Computed values

| compound | space group | method | remark | formation enthalpy [eV per atom] | measured |
|---|---|---|---|---|---|
| Na4Au2PSb | Amm2 | HSE | - | -0.50 | - |
| Be2CdHgTe4 | I-4 | GGA-PBEsol | - | -0.29 | - |
| Mg5TiSn2 | C222 | r²SCAN | - | -0.10 | - |
| YZr2N3 | P-3m1 | optB88-vdW | - | -2.24 | - |
| TiAu2 | I4/mmm | MACE-MPA-0 (machine-learned potential) | - | -0.43 | - |
| CuGeSb | P2_13 | GGA-PBEsol | - | 0.13 | - |
| Ru6ZnSi | P4/mmm | LDA | - | 0.03 | - |
| AgGa2AsSe2 | I-4m2 | HSE | doubtful: it includes the strain energy of another functional's geometry | -0.52 | - |
| Al4GeSiO10 | Amm2 | r²SCAN | - | -2.90 | - |
| A15 V3Pd | Pm-3n | SCAN | - | -0.22 | - |
| YRh4CuGa2 | P4/mmm | GGA-PBEsol | - | -0.60 | - |
| Ca6Se3O2 | C2/m | MACE-MPA-0 (machine-learned potential) | - | -2.02 | - |
| HgSnBi2 | I-42d | HSE | doubtful: it includes the strain energy of another functional's geometry | 0.08 | - |
| Sr2OsO6 | P-3 | RPA@r2SCAN | - | -2.04 | - |
| CaMg2P2O8 | P-3 | HSE | - | -2.83 | - |
| Ga4P3Sb | R3m | PET-OMAD-S (machine-learned potential) | - | -0.28 | - |
| Pb2Se3S | Fmm2 | BEEF-vdW | - | -0.36 | - |
| Pd3In | P63/mmc | MS-PBEl | doubtful: it includes the strain energy of another functional's geometry | -0.44 | Pd3In (I4/mmm): formation enthalpy = -212.6 kJ/mol (powder, 320 K, liquid-tin solution calorimetry) |
| HfAuCl6 | P-1 | LDA | doubtful: it includes the strain energy of another functional's geometry | -1.34 | - |
| Rb2AgCl7 | I4/mmm | TM | - | -1.04 | - |
| Hf4N4SO | Cmmm | HSE | doubtful: it includes the strain energy of another functional's geometry | -1.93 | - |
| Au2HgSiS3Te | Cm | r2SCAN+D3(BJ)-ATM | doubtful: it relaxed to a cell whose proportions differ from the given one's by over 8% | -0.24 | - |
| TaNi2Al3 | P4/mmm | MS2 | - | -0.52 | - |
| BaV2F6 | P-31m | r²SCAN | not the ground state | -3.40 | - |